{"compound": "francium scandium selenide (FrScSe₂)", "space_group": "P6₃/mmc, No. 194", "method": "SG4", "remark": "without LO-TO splitting", "maximum zone-center phonon frequency (no LO-TO splitting) [cm-1]": 281}
{"compound": "InSe (indium monoselenide)", "space_group": "C2/m, No. 12", "system": "uniaxial strain ∥ [001]: -4.5%, transverse dimensions constant", "method": "rVV10", "remark": "doubtful: it relaxed to a cell whose proportions differ from the given one's by over 8%; without LO-TO splitting", "maximum zone-center phonon frequency (no LO-TO splitting) [cm-1]": 207, "experimental value": "unstrained InSe (γ (3R), R3m): highest zone-centre phonon = 225 cm⁻¹ (single crystal, A1 nonpolar mode, Raman scattering)"}
{"compound": "mercury zinc selenide (HgZn₃Se₄)", "space_group": "P3m1, No. 156", "method": "GGA-PBEsol", "remark": "without LO-TO splitting", "maximum zone-center phonon frequency (no LO-TO splitting) [cm-1]": 231}
{"compound": "Ta₃WCo₂ intermetallic", "space_group": "Fmm2, No. 42", "system": "(001) plane strained biaxially by +1.5%", "method": "GGA-PBEsol", "remark": "without LO-TO splitting", "maximum zone-center phonon frequency (no LO-TO splitting) [cm-1]": 337}
{"compound": "cesium potassium magnesium selenide (CsKMgSe₂)", "space_group": "I4̄m2, No. 119", "method": "PET-OMAD-S (machine-learned potential)", "remark": "without LO-TO splitting", "maximum zone-center phonon frequency (no LO-TO splitting) [cm-1]": 251}
{"compound": "CaAuRuSi2", "space_group": "I-4m2", "method": "GGA-PBEsol", "remark": "without LO-TO splitting", "maximum zone-center phonon frequency (no LO-TO splitting) [cm-1]": 450}
{"compound": "MoZnAl₂ intermetallic", "space_group": "I4̄m2, No. 119", "method": "SevenNet-0 (machine-learned potential)", "remark": "without LO-TO splitting", "maximum zone-center phonon frequency (no LO-TO splitting) [cm-1]": 276}
{"compound": "C54 titanium digermanide", "system": "(001) plane strained biaxially by -0.5%", "method": "HSE03", "remark": "without LO-TO splitting", "maximum zone-center phonon frequency (no LO-TO splitting) [cm-1]": 319}
{"compound": "indium arsenide (In₃As₂)", "space_group": "R3̄m, No. 166", "method": "r²SCAN", "remark": "without LO-TO splitting", "maximum zone-center phonon frequency (no LO-TO splitting) [cm-1]": 152}
{"compound": "Ga4Se3S", "space_group": "P63mc", "system": "+2.4% biaxial strain in the (0001) plane, other dimensions held", "method": "rVV10", "remark": "without LO-TO splitting", "maximum zone-center phonon frequency (no LO-TO splitting) [cm-1]": 290, "experimental value": "unstrained Ga4Se3S (alloy, P-6m2): highest zone-centre phonon = 324.9 cm⁻¹ (300 K, Raman scattering)"}
{"compound": "potassium platinum fluoride (K₂PtF₄)", "space_group": "P4/mmm, No. 123", "method": "PET-MAD-S 1.6 (machine-learned potential)", "remark": "without LO-TO splitting", "maximum zone-center phonon frequency (no LO-TO splitting) [cm-1]": 532}
{"compound": "titanium platinum silicide (TiPtSi)", "space_group": "P6₃mc, No. 186", "method": "PET-OMAD-S (machine-learned potential)", "remark": "without LO-TO splitting", "maximum zone-center phonon frequency (no LO-TO splitting) [cm-1]": 349}
{"compound": "ZnI₂ (zinc iodide)", "space_group": "P3̄m1, No. 164", "system": "same cell size and shape as ZnAt₂", "method": "PET-MAD-S 1.6+D3(BJ) (machine-learned potential)", "remark": "without LO-TO splitting", "maximum zone-center phonon frequency (no LO-TO splitting) [cm-1]": 162}
{"compound": "sodium beryllium arsenide (NaBe₄As₃)", "space_group": "P4/mmm, No. 123", "method": "MACE-MPA-0+D3(BJ) (machine-learned potential)", "remark": "without LO-TO splitting", "maximum zone-center phonon frequency (no LO-TO splitting) [cm-1]": 518}
{"compound": "scandium indium sulfide (ScInS₂)", "space_group": "P6₃/mmc, No. 194", "system": "(0001) plane strained biaxially by -4.5%", "method": "r²SCAN", "remark": "without LO-TO splitting", "maximum zone-center phonon frequency (no LO-TO splitting) [cm-1]": 404}
{"compound": "HfTi₄Mn intermetallic", "space_group": "C2/m, No. 12", "method": "HSE", "remark": "without LO-TO splitting", "maximum zone-center phonon frequency (no LO-TO splitting) [cm-1]": 322}
{"compound": "PtGeS", "space_group": "Pca2₁, No. 29", "method": "GGA-PBEsol", "remark": "without LO-TO splitting", "maximum zone-center phonon frequency (no LO-TO splitting) [cm-1]": 361}
{"compound": "AgCuCdSiSe₄", "space_group": "I4̄, No. 82", "method": "PET-OMat-S (machine-learned potential)", "remark": "without LO-TO splitting", "maximum zone-center phonon frequency (no LO-TO splitting) [cm-1]": 383}
{"compound": "LiAg₃ intermetallic", "space_group": "Pm3̄m, No. 221", "method": "HSE", "remark": "without LO-TO splitting", "maximum zone-center phonon frequency (no LO-TO splitting) [cm-1]": 286}
{"compound": "lanthanum platinum phosphide (LaPtP)", "space_group": "P6₃/mmc, No. 194", "method": "GGA-PBEsol", "remark": "without LO-TO splitting", "maximum zone-center phonon frequency (no LO-TO splitting) [cm-1]": 287}
{"compound": "Ge4S2SeTe", "space_group": "Cm", "system": "at 2 GPa", "method": "MACE-MPA-0 (machine-learned potential)", "remark": "without LO-TO splitting", "maximum zone-center phonon frequency (no LO-TO splitting) [cm-1]": 238}
{"compound": "Sc4As3Se", "space_group": "Cmmm", "method": "HSE", "remark": "without LO-TO splitting", "maximum zone-center phonon frequency (no LO-TO splitting) [cm-1]": 280}
{"compound": "Zr₂S₃Te", "space_group": "P3m1, No. 156", "method": "r2SCAN+rVV10", "remark": "without LO-TO splitting", "maximum zone-center phonon frequency (no LO-TO splitting) [cm-1]": 331}
{"compound": "SrAg₅ intermetallic", "space_group": "P6/mmm, No. 191", "method": "HSE", "remark": "without LO-TO splitting", "maximum zone-center phonon frequency (no LO-TO splitting) [cm-1]": 171}
{"compound": "Cd₃ZnSe₃Te", "space_group": "P3m1, No. 156", "method": "Stillinger-Weber (force field)", "remark": "without LO-TO splitting", "maximum zone-center phonon frequency (no LO-TO splitting) [cm-1]": 298}
{"compound": "YAgOSe", "space_group": "R3̄m, No. 166", "method": "r²SCAN", "remark": "without LO-TO splitting", "maximum zone-center phonon frequency (no LO-TO splitting) [cm-1]": 487}
{"compound": "InP (indium phosphide)", "system": "(110) plane strained biaxially by -2%", "method": "Vashishta (force field)", "remark": "without LO-TO splitting", "maximum zone-center phonon frequency (no LO-TO splitting) [cm-1]": 340, "experimental value": "unstrained InP (zinc blende, F-43m): highest zone-centre phonon = 302 cm⁻¹ (confocal micro-Raman)"}
{"compound": "LiAsF6", "space_group": "Fm-3m", "method": "r2SCAN+D3(BJ)-ATM", "remark": "without LO-TO splitting", "maximum zone-center phonon frequency (no LO-TO splitting) [cm-1]": 709, "experimental value": "LiAsF6 (R-3): highest zone-centre phonon = 712 cm⁻¹ (powder, infrared absorption)"}
{"compound": "SnP₃ (tin triphosphide)", "space_group": "Pmm2, No. 25", "system": "same cell size and shape as SnAs₃", "method": "HSEsol", "remark": "without LO-TO splitting", "maximum zone-center phonon frequency (no LO-TO splitting) [cm-1]": 360}
{"compound": "GaAl₃Sb₃As", "space_group": "Pmm2, No. 25", "system": "(100) plane strained biaxially by -0.75%", "method": "SevenNet-l3i5 (machine-learned potential)", "remark": "without LO-TO splitting", "maximum zone-center phonon frequency (no LO-TO splitting) [cm-1]": 308}
{"compound": "lithium gold telluride (LiAuTe)", "space_group": "P6₃mc, No. 186", "method": "PET-MAD-S 1.6 (machine-learned potential)", "remark": "without LO-TO splitting", "maximum zone-center phonon frequency (no LO-TO splitting) [cm-1]": 219}
{"compound": "Zr₃Ti₃Ge₂Si", "space_group": "P6̄2m, No. 189", "method": "GGA-PBEsol", "remark": "without LO-TO splitting", "maximum zone-center phonon frequency (no LO-TO splitting) [cm-1]": 437}